DFT results

[HSE06] SrPt₂Zn₃ (space group P6/mmm): bulk elastic modulus = 96 GPa
[PBEsol] In₃Al₂P₃As₂ (space group Imm2), +1% biaxial strain in the (001) plane (remark: without LO-TO splitting): highest-frequency Γ mode without LO–TO splitting = 399 1/cm
[DD-RSH-CAM] ScAlN₂ (space group Pmmn): calculated E_gap = 2.25 eV
[r²SCAN] TiVW₂ (space group F4̄3m): DOS within ~0.2 eV of E_F = 1.273 states/eV per atom, mean carrier speed at the Fermi energy = 4.516 10⁵ m/s, ħω_p (directional average) = 7.315 eV, direction-averaged resistivity scaling figure of merit (ρ_0λ) = 4.867 10⁻¹⁶ Ω m²
[PET-OMat-S (machine-learned potential)] Ta₂Nb₃W (space group R3̄m): bulk elastic modulus = 200 GPa
[PET-OMat-S (machine-learned potential)] La₆P₄TeSe (space group C2/m): E_f = -1.71 eV per atom
[r²SCAN+D3(BJ)-ATM] Ag₃TaSSe₃ (space group R3m) (remark: without LO-TO splitting): highest-frequency Γ mode without LO–TO splitting = 382 1/cm
[PBEsol] Ca₂ScTaO₆ (space group Fm3̄m): electron effective mass m* = 0.53 mₑ
[PBEsol] HfScCu (space group P4/mmm): bulk elastic modulus = 99 GPa
[PET-MAD-S 1.6 (machine-learned potential)] MgScZr2N (space group P4/mmm): E_f = -0.86 eV per atom
[LDA] Cd2BeZnS3Se (space group Pm): hole effective mass (harmonic mean over directions) = 0.327 mₑ
[PET-MAD-S 1.6 (machine-learned potential)] stannite copper zinc germanium selenide, -1.2% uniaxial strain along [100]: mean atomic volume = 21.8 Å³ per atom; vs measured: unstrained Cu2ZnGeSe4 (I-42m): volume = 21.73 Å³/atom (diffraction)